First-principles data

Compound, Space group, System, Theory, Remark, Result, experiment
BN, -, "(110) film, about 8 Å thick, with Ga for the outermost B", revPBE, -, density of states N(E) averaged over approximately E_F ± 0.2 eV 0.201 states/eV per atom, -
monoclinic TaSnS2Se2, P2/m, "atomically thin sheet, number of layers: 1", LDA, -, density of states N(E) averaged over approximately E_F ± 0.2 eV 0.390 states/eV per atom, -
orthorhombic HfNb3N4, Imm2, -, r²SCAN, -, density of states N(E) averaged over approximately E_F ± 0.2 eV 0.339 states/eV per atom, -
L11 NiCu, R-3m, "(11-20) surface plane, slab thickness = 3.7 Å", PBEsol, -, density of states N(E) averaged over approximately E_F ± 0.2 eV 1.033 states/eV per atom; spin polarisation in the vicinity of the Fermi level -48.12 %; maximum spin magnetic moment on a single atom 0.541 μ_B, -
titanium(II) oxide, -, "(11-20)-oriented film, approximately 8 Å thick", PBEsol, -, density of states N(E) averaged over approximately E_F ± 0.2 eV 0.757 states/eV per atom, -
ZrMoIr2Si2, Pmc21, "(010) surface, 7.2 Å film", PBEsol, -, density of states N(E) averaged over approximately E_F ± 0.2 eV 0.882 states/eV per atom, -
tetragonal HfSnSe4, I4_1/a, "(001) surface plane, slab thickness = 10.3 Å", PBEsol, -, density of states N(E) averaged over approximately E_F ± 0.2 eV 0.262 states/eV per atom, -
TiMoSi2, -, "(100)-oriented film, thickness ≈ 8 Å, indices referred to the ordered cell", rev-vdW-DF2, -, density of states N(E) averaged over approximately E_F ± 0.2 eV 0.732 states/eV per atom, -
cubic LaIn3, Pm-3m, "(111) surface plane, slab thickness = 10.8 Å", revPBE, -, density of states N(E) averaged over approximately E_F ± 0.2 eV 0.514 states/eV per atom, -
NiFe, R-3m, -, r²SCAN, -, density of states N(E) averaged over approximately E_F ± 0.2 eV 0.828 states/eV per atom; average v_F 3.913 10⁵ m/s; spin polarisation in the vicinity of the Fermi level -67.30 %; maximum spin magnetic moment on a single atom 2.842 μ_B, "Fe0.5Ni0.5 (alloy, Fm-3m): ordered moment = 2.6 μB (for Fe, neutron diffraction and magnetometry)"
tetragonal PtAu, P4/mmm, -, PBE, -, density of states N(E) averaged over approximately E_F ± 0.2 eV 0.798 states/eV per atom; average v_F 4.867 10⁵ m/s, -
tetragonal rutile vanadium(IV) oxide, -, "(100) surface plane, slab thickness = 4.6 Å", PBE, -, density of states N(E) averaged over approximately E_F ± 0.2 eV 0.417 states/eV per atom; spin polarisation in the vicinity of the Fermi level 99.62 %; maximum spin magnetic moment on a single atom 0.785 μ_B, -
AlCu, -, "(11-20) film, about 8 Å thick ({110} on the underlying cubic axes), with Pt for the outermost Cu", PBE, doubtful, density of states N(E) averaged over approximately E_F ± 0.2 eV 0.347 states/eV per atom, -
NbC, -, "(001) film, about 9 Å thick, with In for the outermost Nb", PBE, -, density of states N(E) averaged over approximately E_F ± 0.2 eV 0.309 states/eV per atom, -
rhombohedral CdCoO2, R-3m, "(10-10) surface plane, slab thickness = 5.3 Å", r²SCAN, -, density of states N(E) averaged over approximately E_F ± 0.2 eV 0.202 states/eV per atom; spin polarisation in the vicinity of the Fermi level -41.62 %; maximum spin magnetic moment on a single atom 2.494 μ_B, -
tetragonal ZrLiSiAs, P4/nmm, "(100) surface plane, slab thickness = 7.3 Å", LDA, -, density of states N(E) averaged over approximately E_F ± 0.2 eV 0.484 states/eV per atom, -
cubic zirconium(III) nitride, -, "(001) surface plane, slab thickness = 13.7 Å", PBEsol, -, density of states N(E) averaged over approximately E_F ± 0.2 eV 0.298 states/eV per atom, -
TiGeSi, C2/c, "(001) surface, 6.5 Å film", PBE, -, density of states N(E) averaged over approximately E_F ± 0.2 eV 0.979 states/eV per atom, -
AuGa2, -, "(111)-oriented film, ≈7 Å thick, Ga → In substitution at the outermost Ga sites", PBEsol+SOC, -, density of states N(E) averaged over approximately E_F ± 0.2 eV 0.418 states/eV per atom, -
tetragonal CrAu4, I4/m, -, r²SCAN, -, density of states N(E) averaged over approximately E_F ± 0.2 eV 0.387 states/eV per atom; spin polarisation in the vicinity of the Fermi level 20.94 %; maximum spin magnetic moment on a single atom 3.913 μ_B, "ordered moment = 3.2 μB (Au4X structure, for Cr, literature magnetic measurement)"
Co2Pd, -, "(110)-oriented film, t_film ≈ 7 Å, surface ∥ parent {100}_cubic, outermost Pd → Ir", PBE, -, density of states N(E) averaged over approximately E_F ± 0.2 eV 1.241 states/eV per atom; spin polarisation in the vicinity of the Fermi level -54.00 %; maximum spin magnetic moment on a single atom 1.888 μ_B, -
hcp metallic silver, -, "(0001) surface plane, slab thickness = 11.8 Å", SCC-DFTB (tight binding), -, density of states N(E) averaged over approximately E_F ± 0.2 eV 0.362 states/eV per atom, -
trigonal MnNiTe2, P-3m1, "(10-10) surface plane, slab thickness = 13.9 Å", PBEsol, -, density of states N(E) averaged over approximately E_F ± 0.2 eV 0.541 states/eV per atom; spin polarisation in the vicinity of the Fermi level 9.87 %; maximum spin magnetic moment on a single atom 3.521 μ_B, -
monoclinic W3Ge2Si4, C2/m, "(100) surface plane, slab thickness = 11.9 Å", PBEsol, -, density of states N(E) averaged over approximately E_F ± 0.2 eV 0.352 states/eV per atom, -
rhombohedral tetraindium tritelluride, R-3m, "(10-11) surface plane, slab thickness = 11.1 Å", r²SCAN, doubtful, density of states N(E) averaged over approximately E_F ± 0.2 eV 0.296 states/eV per atom, -
α-elemental chromium, -, "(001) surface plane, slab thickness = 7.0 Å", PBEsol, doubtful, density of states N(E) averaged over approximately E_F ± 0.2 eV 0.734 states/eV per atom; spin polarisation in the vicinity of the Fermi level 46.38 %; maximum spin magnetic moment on a single atom 2.232 μ_B, -
tetragonal NiRu, P4/mmm, -, AM05, -, density of states N(E) averaged over approximately E_F ± 0.2 eV 1.323 states/eV per atom; average v_F 3.846 10⁵ m/s, -
monoclinic HfTiGa2As2, C2, -, PBE, -, density of states N(E) averaged over approximately E_F ± 0.2 eV 0.312 states/eV per atom, -
orthorhombic WMoGe4, Cmme, "(110) surface plane, slab thickness = 6.1 Å", PBE, -, density of states N(E) averaged over approximately E_F ± 0.2 eV 0.405 states/eV per atom, -
δ-tungsten mononitride, P-6m2, "(11-20) surface plane, slab thickness = 7.2 Å", PBE, -, density of states N(E) averaged over approximately E_F ± 0.2 eV 0.635 states/eV per atom, -
NiCo2Si6, Immm, -, LDA, -, density of states N(E) averaged over approximately E_F ± 0.2 eV 0.216 states/eV per atom, -
β-elemental tin, -, "(100) surface plane, slab thickness = 8.9 Å", LDA, "doubtful: the k-mesh, or the interpolation on it, may be too coarse", density of states N(E) averaged over approximately E_F ± 0.2 eV 0.618 states/eV per atom, -